Simulation summary

At the M06-2X level, Bi1 I6 In1 Rb2 (Fm-3m) shows a theoretical band gap of 2.7 eV.
At the r²SCAN-L level, Am1 O2 (Fm-3m) shows a net spin moment of 1.7 Bohr magnetons per atom.
According to MACE-MPA-0 (machine-learned potential), B4BiAsSb2 (Amm2) has an E_f of 0.4 eV/atom.
According to WC, zinc-blende HgSe has a V/N of 30 Å³ per atom. In experiments on it, the volume is 27.98 Å³/atom (diffraction).
At the ωB97X level, As2 B7 Bi3 Sb2 (R3m) (remark: doubtful: the k-mesh, or the interpolation on it, may be too coarse) shows a theoretical lowest direct band-gap energy E_dir of 9.148 eV.
At the MACE-MPA-0 (machine-learned potential) level, Fe2 S3 (R-3) shows an E_f of -0.4 eV/atom.
According to r²SCAN, In1 Sc1 Si2 (P-3m1) (keeping the ScAlSi2 lattice) has an average nearest-neighbour interatomic distance of 2.543 Å and an average In-site bond length (4 nearest neighbors) of 2.645 Å.
At the SevenNet-0 (machine-learned potential) level, Cu4 Eu1 P3 (P4/mmm) shows an E_f of -0.5 eV/atom.
According to r²SCAN+D3(BJ), Ag1 C1 N1 O1 (Cm) has a ρ of 4.495 g/cm³, an average nearest-neighbour interatomic distance of 1.442 Å, a lattice constant a of 6.319 Å, a cell length b of 12.63 Å, a unit cell dimension c of 5.553 Å and a conventional-cell β of 92.18 deg.
At the BLYP level, CsAgCdSe2 (I-4m2) shows a C33 of 27.50 GPa, a C44 of 5.53 GPa, a Voigt-Reuss-Hill Poisson ratio ν_VRH of 0.311, a polycrystalline longitudinal elastic wave velocity vl of 2.381 km/s, a transverse acoustic velocity vT in polycrystalline form of 1.246 km/s and a Debye temperature from elastic wave velocities of 129.4 K.
At the WC level, Fe1 Ir2 (Fmmm) shows a net spin moment of 0.0 Bohr magnetons per atom.
At the MACE-MPA-0 (machine-learned potential) level, Cu4ZnCdSi2S4Se4 (P1) (-0.5% uniaxial strain along [010]) shows a V/N of 21 Å³ per atom.
According to PET-OMat-S (machine-learned potential), β-Mn2V2O7 (C2/m) ((001) biaxial strain, ε = -2.4%) has a lowest zone-centre optic mode frequency (negative when imaginary) of 93.44 cm-1.
At the r²SCAN level, Ti7Bi (I4/mmm) shows a V/N of 18 Å³ per atom.
At the AM05 level, Ba1 K1 Sb1 (P-62m) shows a mh* (harmonic average over directions) of 0.247 m_0, a polycrystalline shear modulus in the Voigt-Reuss-Hill approximation of 13.45 GPa, a Hill Young's modulus EH of 33.96 GPa, a C11 of 39.87 GPa and a C12 of 15.98 GPa.
At the HSE level, Be2 S3 Te1 Zn2 (Cm) shows a theoretical band gap of 2.2 eV.